Bi2InTe [P4/mmm, #123] by r²SCAN+rVV10 -> modulus of rigidity (G) 21 GPa, tensile modulus 56 GPa
NiO3PScSr2 [P4/nmm, #129] by PBEsol -> modulus of rigidity (G) 54 GPa, tensile modulus 138 GPa
CsGa7 [R-3m, #166] by r2SCAN -> modulus of rigidity (G) 25 GPa, tensile modulus 64 GPa
Zn3Mn9O16 [P-4m2] by r²SCAN+U -> modulus of rigidity (G) 60 GPa, tensile modulus 158 GPa
Co4Fe3Si [R-3m, #166] by r2SCAN -> modulus of rigidity (G) 121 GPa, tensile modulus 304 GPa
HfMgO3 [R3c, #161] by r2SCAN -> modulus of rigidity (G) 98 GPa, tensile modulus 247 GPa
Ag2MgSr [Pmma, #51] by r2SCAN -> modulus of rigidity (G) 13 GPa, tensile modulus 36 GPa
Ga4Mg2Nd [Immm, #71] by r2SCAN -> modulus of rigidity (G) 41 GPa, tensile modulus 100 GPa
Hf9O3Re4 [P63/mmc, #194] by r²SCAN+rVV10 -> modulus of rigidity (G) 98 GPa, tensile modulus 254 GPa
μ-Fe6Ta7 by r2SCAN -> modulus of rigidity (G) 96 GPa, tensile modulus 249 GPa [experiment: Young's modulus = 257 GPa (nanoindentation)]
CaCo2Si3 [Cmcm] by r2SCAN -> modulus of rigidity (G) 77 GPa, tensile modulus 197 GPa
KLiTe2 [C2, #5] by r²SCAN+rVV10 -> modulus of rigidity (G) 11 GPa, tensile modulus 28 GPa